| Formula | Symmetry | Method | Result | expt. |
|---|---|---|---|---|
| HfNbSCl7 | C2 | DFT-HSE06 | computed least direct gap 2.35 eV | - |
| monoclinic AgFe2AsO6 | No. 5 | DFT-PBE | computed least direct gap 1.06 eV | - |
| monoclinic Li2AlCrO4 | No. 10 | r²SCAN+U | computed least direct gap 3.94 eV | - |
| orthorhombic BeScGaS4 | No. 62 | r²SCANh | computed least direct gap 2.49 eV; density 3.07 g/cm³; energy above competing phases 29 meV/atom | - |
| cotunnite-type SrH2 | Pnma | HSEsol | computed least direct gap 4.76 eV; density 3.46 g/cm³; energy above competing phases -561 meV/atom | density 3.27 g/cm³ (distorted PbCl2 type) |
| SbO2F | Cmc21 | DFT-HSE06 | computed least direct gap 3.56 eV | - |
| monoclinic Sr4Hg5O8I2 | No. 12 | DFT-HSE06 | computed least direct gap 2.73 eV | - |
| monoclinic LiAg2SbS3 | No. 9 | DFT-HSE06 | computed least direct gap 2.62 eV | - |
| trigonal LiCuMgF6 | No. 163 | DFT-r2SCAN | computed least direct gap 2.12 eV | - |
| tetragonal PdPtBr4 | No. 76 | HSE06+D3 | computed least direct gap 2.10 eV; computed band gap with spin-orbit coupling 1.93 eV; density 6.91 g/cm³; energy above competing phases -11 meV/atom | - |
| monoclinic LiNiN | No. 14 | DFT-HSE06 | computed least direct gap 1.52 eV | - |
| cubic NbVF6 | No. 225 | r²SCAN+U | computed least direct gap 0.62 eV | - |
| tetragonal Rb5CuO2S | No. 123 | DFT-HSE06 | computed least direct gap 2.38 eV | - |
| trigonal CsRb2LuTa2O8 | No. 164 | DFT-HSE06 | computed least direct gap 6.03 eV | - |
| tetragonal La3YN4 | No. 123 | DFT-HSE06 | computed least direct gap 0.67 eV | - |
| orthorhombic LiBeN | No. 31 | DFT-HSE06 | computed least direct gap 4.20 eV | - |
| tetragonal NaLuF4 | No. 141 | DFT-HSE06 | computed least direct gap 9.06 eV | - |
| Gd2Hf2O7 | Fd-3m | DFT-r2SCAN | computed least direct gap 3.99 eV | - |
| orthoferrite EuFeO3 | No. 62 | r²SCAN+U | computed least direct gap 0.30 eV | - |
| Mg2ScAlSe5 | P3m1 | DFT-HSE06 | computed least direct gap 2.72 eV | - |
| triclinic Cs16Lu5Al11O32 | No. 1 | DFT-HSE06 | computed least direct gap 5.22 eV; density 5.20 g/cm³; energy above competing phases 8 meV/atom | - |
| monoclinic FeTaO4 | No. 13 | DFT-PBE | computed least direct gap 1.23 eV | - |
| rock-salt LiF | - | DFT-HSE06 | computed least direct gap 11.79 eV | band gap 13.7 eV (single crystal, direct) |
| Ca2PbF6 | P-6 | DFT-HSE06 | computed least direct gap 5.26 eV; density 5.54 g/cm³; energy above competing phases 65 meV/atom | - |
| SrCrO2 | P4/mmm | DFT-HSE06 | computed least direct gap 2.54 eV; density 5.24 g/cm³ | - |
| NbBr4 | Cmce | DFT-HSE06 | computed least direct gap 1.35 eV | - |
| orthorhombic Cs3ScSb2 | No. 72 | DFT-HSE06 | computed least direct gap 1.23 eV | - |
| monoclinic NaMoF4 | No. 14 | DFT-HSE06 | computed least direct gap 4.08 eV | - |
| SrB2C4 | Amm2 | DFT-HSE06 | computed least direct gap 0.25 eV | - |
| cubic Zn2C | No. 224 | DFT-r2SCAN | computed least direct gap 1.40 eV | - |
| monoclinic Fe2TiO5 | No. 15 | DFT-HSE06 | computed least direct gap 3.46 eV | Fe2TiO5 (alloy, Cmcm): smallest direct gap 2.16 eV (diffuse reflectance) |
| rhombohedral Gd3HCO2 | No. 166 | DFT-r2SCAN | computed least direct gap 0.61 eV | - |